DFT results

Q: What does HSE06+D3(BJ) give for CTe2 [Ibam] (remark: doubtful: the gap is so narrow that the bands may be crossed or inverted)?
A: The computed minimum direct band gap is 0.024 eV.

Q: What does WC give for hexagonal ZrGe [P6_3/mmc]?
A: The D(E) averaged from about 0.2 eV below to about 0.2 eV above EF is 0.384 states/eV per atom and the average band velocity magnitude at EF is 4.458 10⁵ m/s.

Task: estimate the r²SCAN result for tetragonal AcZn2VN4 [I-42m] (+2% uniaxial strain parallel to [001]).
Answer: low-frequency dielectric constant 21.5

Q: What does r²SCAN give for rhombohedral Sc2Co3Al [R-3m]?
A: The lowest q = 0 optical phonon frequency ν_opt (minus sign if imaginary) is 70.70 cm^-1.

Task: estimate the r²SCAN result for orthorhombic Zr2TaC3 [Immm].
Answer: intrinsic resistivity at 300 K 18.5 uOhm cm

Q: What does PET-MAD-S 1.6+D3(BJ) (machine-learned potential) give for tetragonal AcZn2PN4 [I-42m]?
A: The K0 is 168 GPa.

Q: What does HLE16 give for Ca2AuN [R-3m]?
A: The average electron effective mass is 0.32 mₑ.

Q: What does PET-OMAD-S (machine-learned potential) give for tetragonal ZrTiPt2Si2 [P-4m2]?
A: The C44 is 75.94 GPa, the Poisson's ratio (Hill) is 0.329, the longitudinal wave speed cL in a polycrystal is 5.290 km s⁻¹, the transverse elastic wave velocity in the polycrystal is 2.668 km s⁻¹ and the Debye temperature from elastic wave velocities is 342.1 K.

Task: estimate the r²SCAN result for tetragonal LiAg3I4 [I-42m] (+2% (001) biaxial strain).
Answer: strain perpendicular to the (001) plane -3.268 %

Q: What does DD-RSH-CAM give for rhombohedral KTlPb2Cl6 [R3] (+2% (10-10) biaxial strain)?
A: The computed minimum direct band gap is 4.909 eV.

Q: What does GGA-PBEsol give for CdSnZn2Te4 [I-4] (remark: without LO-TO splitting)?
A: The highest Γ-point phonon frequency is 178 cm^-1.

Task: estimate the PET-OMAD-S (machine-learned potential) result for InGaN2 [R-3m] (-0.8% biaxial strain in the (10-10) plane).
Answer: strain-induced change in total energy 1.453 meV atom⁻¹ and average of the two in-plane principal stresses (tension taken as positive) -2.642 GPa

Q: What does r²SCAN give for tetragonal BaSr3Hf4O12 [P4/mmm] (remark: doubtful: two programs disagree under PBEsol)?
A: The formation energy per atom is -3.62 eV per atom.

Task: estimate the r²SCAN result for orthorhombic AlBAsSb [Pmm2].
Answer: lowest q = 0 optical phonon frequency ν_opt (minus sign if imaginary) 88.12 cm^-1, average lattice thermal conductivity at room temperature 50.77 W m⁻¹ K⁻¹ and average lattice thermal conductivity of the isotopically pure crystal at room temperature 52.95 W m⁻¹ K⁻¹

Q: What does HISS give for monoclinic HfSe3 [P2_1/m] (+0.75% uniaxial strain parallel to [010])?
A: The computed bandgap is 1.33 eV.
Experimentally, unstrained HfSe3 (P21/m) has a band gap of 1.02 eV.

Q: What does HSE06 give for MgZrO3 [R-3c] (remark: doubtful: two programs disagree under PBEsol)?
A: The c-axis lattice parameter is 14.28 Å.

Task: estimate the GGA-PBEsol result for MgCuO2 [P4/mmm].
Answer: formation energy per atom -1.46 eV per atom

Q: What does optB88-vdW give for 4Hb-TaS2 [P6_3/mmc] (+0.5% (0001) biaxial strain)?
A: The mean atomic volume is 19.6 Å³/atom.
Experimentally, unstrained TaS2 (Fmm2) has a volume of 35.06 Å³/atom (diffraction).

Q: What does GGA-PBEsol give for monoclinic Mg4S2SeTe [C2/m] (remark: doubtful)?
A: The harmonic mean of the directional hole effective masses is 0.337 mₑ.

Task: estimate the r2SCAN+SOC result for tetragonal HgZn4Te5 [I-4m2].
Answer: computed bandgap 0.90 eV

Q: What does rSCAN give for trigonal B4N2PAs [P3m1] (6 GPa)?
A: The D(E) averaged from about 0.2 eV below to about 0.2 eV above EF is 0.059 states/eV per atom.

Task: estimate the SG4 result for orthorhombic NbTiSi2 [Amm2].
Answer: mean atomic volume 14.8 Å³/atom

Q: What does BEEF-vdW give for Sb2OSTe [C2/m]?
A: The average electron effective mass is 0.32 mₑ.

Q: What does HSE06 give for Rh2O3(II)-type Ga2O3 (-2% uniaxial strain parallel to [001])?
A: The mean atomic volume is 9.3 Å³/atom.
Experimentally, unstrained Ga2O3 (C2/m) has a volume of 10.44 Å³/atom (273 K, diffraction).